formula	symmetry	system	method	remark	result	measured
Ru₈Mn₄SbAs₃	Pm3̄m	-	PBEsol+DMFT	-	long-time d-shell moment in the paramagnet (maximum over sites) 3.577 μ_B; max. d-shell μ_inst 3.728 μ_B	-
WHfSi	Pnma	-	optB88-vdW	-	electronic density of states near the Fermi level (within about 0.4 eV) 0.394 states/eV per atom	-
Cr₈N	P4₂/mnm	(100) surface plane, 4.1 Å thick film	GGA-PBEsol	-	theoretical band gap 0.00 eV	-
In₂AsSb	Pmc2₁	(110) surface plane, 3.9 Å thick film	GGA-PBEsol	-	surface energy σ 0.39 J m-2	-
AlIrTiMg	F4̄3m	(110) surface plane, 4.4 Å thick film	v2-sregTM	-	electron affinity (EA) 4.18 eV	-
Mg3Pd12Ag	P4/mmm	neutral Pd vacancy (site 2 of 5), 32-atom cell, from the pure elements	OFR2	doubtful: it includes the strain energy of another functional's geometry	E_f 1.21 eV	-
MgSc4Al5	P4/mmm	(110) surface, 6.7 Å film	r²SCAN	-	theoretical band gap 0.00 eV	-
CoAlGe	P4/nmm	(100) surface, 9.7 Å film	SOGGA	doubtful: the differences between the cells may be largely numerical noise or rounding	work function Φ 4.77 eV	-
BiIn₂Te	R3̄m	neutral Bi interstitial (Biᵢ), cell size N_atoms = 28	OFR2	doubtful	electronic density of states near the Fermi level (within about 0.4 eV) 0.380 states/eV per atom	-
Ti4Cu3Al	P4mm	Hf substituting for Ti (site 2 of 4), 1 in 16	HSE06	-	electronic density of states near the Fermi level (within about 0.4 eV) 0.345 states/eV per atom	-
Mn₆MoTi₅	Immm	(001) surface plane, 18.7 Å thick film	PBEsol+DMFT	-	long-time d-shell moment in the paramagnet (maximum over sites) 1.161 μ_B; max. d-shell μ_inst 2.320 μ_B; quasi-particle mass in units of the bare band mass 1.593	-
SrIr6SiAs3	P-6m2	neutral Ir-on-As antisite, 33-atom cell	r²SCAN+SOC	-	electronic density of states near the Fermi level (within about 0.4 eV) 0.496 states/eV per atom	-
Ti₅Nb₃C₈	R3m	Sc atom occupying a Ti lattice site (Sc_Ti) (site 4 of 5), 20% Sc doping	r²SCAN	-	lattice parameter a 3.133 Å; unit-cell edge length c 61.35 Å; average nearest-neighbor distance at the 6-coordinate dopant site 2.306 Å; per-atom volume change ΔV/V0 2.723 %	-
Al₂CuPt₂	P4/mbm	Au atom occupying a Pt lattice site (Au_Pt), site fraction 1/12	LDA	-	electronic density of states near the Fermi level (within about 0.4 eV) 0.263 states/eV per atom	-
FeSrO₆I	P312	(112̄0) surface plane, 10.4 Å thick film	HSE06	not the ground state; doubtful: two programs disagree under PBEsol	magnetization M 0.44 μ_B/atom	-
SrSO₂	Aea2	-	LAK	-	mean atomic volume 16.6 Å³ per atom	-
BaP2O4H4	Ccce	N substituting for O, 1 in 16	SevenNet-l3i5+D3(BJ) (machine-learned potential)	-	substitution energy 4.72 eV	-
CuPtCo	I4mm	-	GGA-PBEsol	-	bulk modulus K 218 GPa	-
Sn₆InRh₄	I4̄2m	(100) surface plane, 10.3 Å thick film	vdW-DF2	doubtful: it includes the strain energy of another functional's geometry	surface energy σ 0.80 J m-2	-
Li₂SO₄	Cmcm	N atom occupying an O lattice site (N_O) (2-fold site), site fraction 1/24	r²SCAN+rVV10	-	theoretical largest energy gap near the Fermi level 5.033 eV; theoretical electronic gap between occupied and empty levels 1.503 eV	-
NaBH3	P-1	neutral H vacancy (site 3 of 3), 60-atom cell	r²SCAN+D3(BJ)-ATM	-	M_tot per cell 1 μ_B; highest spin moment of any atom 0.115 μ_B	-
Al2Ga2N3P	Pm	-	r²SCAN	-	hole effective mass mh* harmonically averaged over directions 0.423 m₀; ΔH_mix relative to Al₄N₃P (Pm) and Ga₄N₃P (Pm) -1.239 meV/atom	-
Fe₅As	Cmmm	(010) surface plane, 11.8 Å thick film	HSE06	-	theoretical band gap 0.00 eV	-
8H-SiC	P6₃mc	-	DD-PBE0	-	theoretical largest energy gap near the Fermi level 2.679 eV; theoretical electronic gap between occupied and empty levels 2.679 eV	band gap = 2.86 eV (8H, indirect, exciton gap)
VCa₆O₈	I4/mmm	-	optB88-vdW+SOC	doubtful: the average over energy may be far from the value at the Fermi level itself, and can even change the other way	electronic density of states near the Fermi level (within about 0.4 eV) 0.271 states/eV per atom	-
GaBi₃O₆	P2₁/c	(001) surface plane, 4.1 Å thick film	HSE06	doubtful: the cell's symmetry or starting geometry may have kept it from a lower structure	theoretical band gap 2.74 eV	-
Sb₂S₃	P2₁/c	atomically thin sheet, 2-layer slab	r²SCAN+rVV10+SOC	-	electron affinity (EA) 3.85 eV	-
Zn₂Sr₃Ba	C2/m	(110) surface plane, 12.8 Å thick film	HSE06	-	work function Φ 2.55 eV	-
CoTi₃	Imm2	(100) surface plane, 7.1 Å thick film	HSE06	-	electronic density of states near the Fermi level (within about 0.2 eV) 0.699 states/eV per atom	-
MgV2O4	Imma	-	BEEF-vdW	-	electronic density of states near the Fermi level (within about 0.4 eV) 0.405 states/eV per atom; spin polarization around the Fermi energy 96.99 %; highest spin moment of any atom 2.040 μ_B	MgV2O4 (tetragonally distorted spinel, I-4m2): ordered moment = 0.47 μB (for V, neutron diffraction)
In₃ZnAsSe₄	P1	neutral Se interstitial (Seᵢ), 36-atom supercell, elemental reference states	r²SCAN+D3(BJ)-ATM	doubtful: it includes the strain energy of another functional's geometry	E_f 1.41 eV	-
GeSi₅C₂	P3m1	(112̄0) surface plane, 6.7 Å thick film	HSE06	-	theoretical lowest direct bandgap 1.067 eV	-